{"formula": "Tl2Cu3Se6O18", "sg": "P-1", "xc": "r2SCAN+U", "shear modulus [GPa]": 17, "Young's modulus [GPa]": 44}
{"formula": "CuRhZr (0 0 1)", "sg": "Cmcm", "xc": "DFT (r2SCAN)", "surface energy [J/m²]": 1.9}
{"formula": "In3AgP2Te2", "sg": "P-4m2", "xc": "DFT (r2SCAN)", "volume [Å³ per atom]": 30}
{"formula": "ZnCaOSe (10-10)", "sg": "P63mc", "xc": "DFT (r2SCAN)", "surface energy [J/m²]": 0.5}
{"formula": "GdRbSe2", "sg": "R-3m", "xc": "DFT (r2SCAN)", "volume [Å³ per atom]": 31, "measured": "volume = 30.84 Å³/atom (153 K, diffraction)"}
{"formula": "CrAlMgO4 spinel", "sg": "Imma", "case": "temperature: 600", "xc": "Boltzmann equation in PET-OMat, on a structure that the potential relaxed and DFT didn't", "remark": "without scattering by spins", "lattice thermal conductivity along b at 600 K by the Boltzmann equation in a learned potential [W/(m K)]": 16.03, "lattice thermal conductivity along c at 600 K by the Boltzmann equation in a learned potential [W/(m K)]": 15.63}
{"formula": "CrCu6O8Br", "sg": "Fm-3m", "xc": "DFT (r2SCAN)", "distance of the first peak above the first inflection [eV]": 0.5}
{"formula": "bcc Cr (2 1 1)", "xc": "DFT (r2SCAN)", "work function [eV]": 4.0, "measured": "Cr (Im-3m): work function = 4.5 eV (in vacuum)"}
{"formula": "CoCu2SiO5", "sg": "C2/c", "case": "temperature: 300, grain: 50", "xc": "hybrid DFT (HSE06)", "remark": "without scattering by spins", "lattice thermal conductivity in its best direction at 300 K by the Boltzmann equation in HSE06 [W/(m K)]": 2.41, "mean lattice thermal conductivity with one isotope of each element at 300 K by the Boltzmann equation in HSE06 [W/(m K)]": 1.63, "lattice thermal conductivity along a at 300 K by the Boltzmann equation in HSE06 [W/(m K)]": 1.40, "lattice thermal conductivity along b at 300 K by the Boltzmann equation in HSE06 [W/(m K)]": 1.06, "lattice thermal conductivity along c at 300 K by the Boltzmann equation in HSE06 [W/(m K)]": 2.23}
{"formula": "CuCrTeO6", "sg": "Pnn2", "xc": "r2SCAN+U", "shear modulus [GPa]": 107, "Young's modulus [GPa]": 272}
{"formula": "Ti5HfN5", "sg": "C2/m", "xc": "DFT (r2SCAN)", "spread of the superconducting gap over the Fermi surface in r2SCAN [%]": 68, "coherence length without defects [nm]": 105, "London penetration depth without defects in r2SCAN [nm]": 66, "product of λ and the phonons' mean square energy in r2SCAN [meV²]": 881, "logarithmic mean energy of the phonons that couple in r2SCAN [meV]": 32.5}
{"formula": "MnBaPF", "sg": "P4/nmm", "xc": "hybrid DFT (HSE06)", "computed least direct gap [eV]": 1.92}
{"formula": "Ta2Ti2C3", "sg": "C2/m", "xc": "DFT (r2SCAN)", "bulk modulus [GPa]": 233}
{"formula": "InPd2Te (11-22)", "sg": "P-6m2", "xc": "DFT (r2SCAN)", "work function [eV]": 4.6}
{"formula": "MoTaTi", "sg": "C2/m", "xc": "r2SCAN+rVV10", "volume [Å³ per atom]": 17}
{"formula": "SnZnN2", "sg": "P3m1", "xc": "DFT (r2SCAN)", "volume [Å³ per atom]": 12}
{"formula": "CdCN2", "sg": "R-3m", "xc": "DFT (r2SCAN)", "lattice thermal conductivity in its best direction at 300 K by the Boltzmann equation in r2SCAN [W/(m K)]": 9.19}
{"formula": "Bi3Ba4LiO11", "sg": "Amm2", "xc": "r2SCAN+rVV10", "density [g/cm³]": 7.10, "energy above competing phases [meV/atom]": 68, "cohesive energy [eV/atom]": 4.68, "states at Fermi level [per eV per atom]": 0.01}
{"formula": "Y2CuAl3", "sg": "Cm", "xc": "DFT (r2SCAN)", "shear modulus [GPa]": 57, "Young's modulus [GPa]": 138}
{"formula": "ThYAs2", "sg": "I41/amd", "xc": "anisotropic Eliashberg theory in r2SCAN", "superconducting temperature by anisotropic Eliashberg theory in r2SCAN [K]": 0.0}
{"formula": "CdMg2O3", "sg": "P-3m1", "xc": "hybrid DFT (HSE06)", "volume [Å³ per atom]": 11}
{"formula": "CeRuC2", "sg": "Amm2", "xc": "DFT (r2SCAN)", "energy of formation [eV per atom]": -0.3}
{"formula": "Er4KGe4 (0 1 0)", "sg": "Pnma", "xc": "DFT (r2SCAN)", "work function [eV]": 2.1}
{"formula": "CdBeSe2", "sg": "I-42d", "case": "temperature: 300", "xc": "r2SCAN+rVV10", "lattice thermal conductivity in its best direction at 300 K by the Boltzmann equation in r2SCAN [W/(m K)]": 7.82, "mean lattice thermal conductivity with one isotope of each element at 300 K by the Boltzmann equation in r2SCAN [W/(m K)]": 7.53, "share of the heat-carrying phonons' scattering that is by four-phonon collisions at 300 K by the Boltzmann equation in r2SCAN [%]": 12.1, "free path beyond which half of the heat is carried at 300 K by the Boltzmann equation in r2SCAN [nm]": 159.6, "lattice thermal conductivity along a at 300 K by the Boltzmann equation in r2SCAN [W/(m K)]": 7.82, "lattice thermal conductivity along b at 300 K by the Boltzmann equation in r2SCAN [W/(m K)]": 7.82}